DFT results

At the PET-MAD-S 1.6 (machine-learned potential) level, NiAs-type palladium monotelluride (under biaxial strain of +2.4% in the (10-10) plane) shows a volume of 22.2 Å³/atom. When unstrained PdTe (P63/mmc) is measured, the volume is 21.17 Å³/atom (diffraction).
At the r2SCAN+SOC level, Mg3BN3 (magnesium boron nitride) [P4/mmm, #123] shows a volume of 10.7 Å³/atom. When Mg3BN3 (P63/mmc) is measured, the volume is 12.46 Å³/atom (diffraction).
At the HSE06 level, Al4 As7 Ga3 [I-4m2, #119] shows a volume of 22.9 Å³/atom.
At the TM level, MgZn2Sb2 [P-3m1] shows a volume of 22.6 Å³/atom.
At the PET-MAD-S 1.6 (machine-learned potential) level, TaV5 [P-3m1] shows a volume of 14.3 Å³/atom.
At the HSE06 level, Au3 Cu3 Hf3 Ti2 Zr1 [Cmm2, #35] (+1.2% strain applied along the [001] axis) shows a volume of 17.5 Å³/atom.
At the PBEsol level, Zr3C2 [P-3m1] shows a volume of 15.3 Å³/atom.
According to r2SCAN, Br2 Cs2 I4 Mn1 Sr1 [I4/mmm, #139] has a volume of 42.6 Å³/atom.